## NaLiCaZrF₈ [C2]
hybrid DFT (HSE06) results
calculated band gap: 8.60 eV

## scheelite-type yttrium arsenate [I4₁/a]
DFT (r2SCAN) results
volumetric mass density: 5.40 g/cm³
ΔE vs. competing phases: 7 meV atom⁻¹
energy of cohesion: 5.64 eV per atom
measured: YAsO4 (chernovite (zircon type), I41/amd): density 4.85 g/cm³

## Ca2HfZr2C3O2 [I4/mmm]
DFT (r2SCAN) results
atomic volume: 13.3 Å³/atom

## CuMg₄O₅ [Pnnm]
r2SCAN+U results
magnetic moment per atom: 0.00 Bohr magnetons per atom

## YBi3O6 [R3c]
DFT (r2SCAN) results
volumetric mass density: 7.85 g/cm³
ΔE vs. competing phases: 38 meV atom⁻¹
energy of cohesion: 4.71 eV per atom

## Li₂Ni₂Ga₃ [R-3m]
RPA on RPBE's orbitals, for r2SCAN's lowest face results
surface formation energy calculated within the random-phase approximation (RPA): 0.89 J/m^2

## La2Lu3YMoSb2 [P-6m2], (11-20) surface
DFT (r2SCAN) results
surface formation energy: 0.90 J/m^2

## Ca3Si2Se6 [C2/m]
DFT (r2SCAN) results
atomic volume: 27.9 Å³/atom

## NbGaGe [Fdd2], (110) surface
DFT (r2SCAN) results
surface formation energy: 1.66 J/m^2

## MgScReN₄ [R3]
hybrid DFT (HSE06) results
calculated direct gap E_g^dir: 3.43 eV
calculated E_g (with SOC): 3.40 eV

## W2N3 [P63/mcm], (11-24) surface
DFT (r2SCAN) results
E_vac − E_F: 4.52 eV

## Ti₉O₂N₈(20-3) surface [C2/m]
DFT (r2SCAN) results
surface formation energy: 1.38 J/m^2

## Ti₄CoBe₃(10-14) surface [R-3m]
DFT (r2SCAN) results
surface formation energy: 2.51 J/m^2

## Ca5Mg4N6 [C2/m]
DFT (r2SCAN) results
E_f: -0.94 eV per atom

## α-silver(II) sulfate [C2/c]
r2SCAN+rVV10 results
atomic volume: 12.6 Å³/atom

## normal spinel magnesium orthostannate [Fd-3m]
hybrid DFT (HSE06) results
atomic volume: 11.2 Å³/atom

## Hf6In3C4 [P-6m2]
DFT (r2SCAN) results
volumetric mass density: 11.18 g/cm³
ΔE vs. competing phases: 11 meV atom⁻¹
energy of cohesion: 6.68 eV per atom
total DOS at the Fermi energy: 0.24 per eV per atom

## Ba₅W₄O₁₅ [P6₃/mmc]
DFT (r2SCAN) results
remark: the magnetic order is undecided
largest atom-resolved magnetic moment: 0.37 Bohr magnetons
μ_0M: 0.00 T
magnitude of the spin polarisation P at the Fermi energy: 0.00 %
energy by which FM order is favored over the best competing order: -4 meV per magnetic atom

## LiAlC [F-43m]
DD-r2SCANH results
calculated band gap: 1.94 eV

## ZnSi₂N₂ [P-3m1]
hybrid DFT (HSE06) results
calculated band gap: 0.25 eV

## Pd₂SbTe₂ [P6₃/mmc]
hybrid DFT (HSE06) results
calculated band gap: 0.00 eV

## Ta₅Os₈Ir₂₇ [P-6m2]
DFT (r2SCAN) results
volumetric mass density: 21.80 g/cm³
ΔE vs. competing phases: 79 meV atom⁻¹
energy of cohesion: 7.73 eV per atom
total DOS at the Fermi energy: 0.57 per eV per atom

## VPt₄ [I4/m]
a learned potential, on slabs that it relaxed and DFT didn't results
Wulff-averaged surface energy from slabs optimized by a machine learning interatomic potential without DFT relaxation: 2.48 J/m^2
relative area of the predominant {hkl} family on the equilibrium crystal shape (ECS), from MLIP-optimized slabs without DFT reoptimization: 63 %
flatness of the Wulff construction from slabs optimized with a machine-learned interatomic potential and not with DFT: 1
equilibrium crystal shape (ECS) elongation from MLFF-relaxed slabs without DFT relaxation: 1
sphericity Ψ of the Wulff construction from slabs optimized with a machine-learned interatomic potential and not with DFT: 0.94

## zinc rhodium oxide spinel
DFT (r2SCAN) results
E_f: -1.15 eV per atom

## titanium dioxide(B)
r2SCAN+rVV10 results
atomic volume: 11.8 Å³/atom
measured: TiO2 (P42/mnm): volume 10.41 Å³/atom (diffraction)

## Au9Ti24N16 [Cm], (001) surface
DFT (r2SCAN) results
remark: on (001), next to Au
ΔE‡_diss from H₂O(g) (r²SCAN): 1.32 eV
E_a(H₂O* dissociation, r2SCAN): 1.60 eV
energy of the H₂O dissociation transition state with the r2SCAN functional: 1.32 eV
r2SCAN energy of H₂O fragments coadsorbed on neighboring sites: 1.09 eV

## ThZrSb [P4/nmm]
DFT (r2SCAN) results
atomic volume: 27.2 Å³/atom

## NaGa₃Te₅ [P2₁3]
r2SCAN+rVV10 results
shear elastic modulus: 21 GPa
elastic modulus (E): 52 GPa
measured: NaGa3Te5 (R32): Young's modulus 33.8 GPa (polycrystal, 94% dense, 295 K, from ultrasonic speeds)

## V₃Si₅As [C2]
r2SCAN+rVV10 results
atomic volume: 12.7 Å³/atom

## CoTe₃ [R-3]
DFT (r2SCAN) results
magnetic moment per atom: 0.41 Bohr magnetons per atom

## YBi₁₁W₄Te₄O₄₂ [P1]
r2SCAN+U results
mass loss as O₂ in the first decomposition step: 0.7 %

## Ta₃VP₄(212) surface [Pmm2]
DFT (r2SCAN) results
surface formation energy: 2.28 J/m^2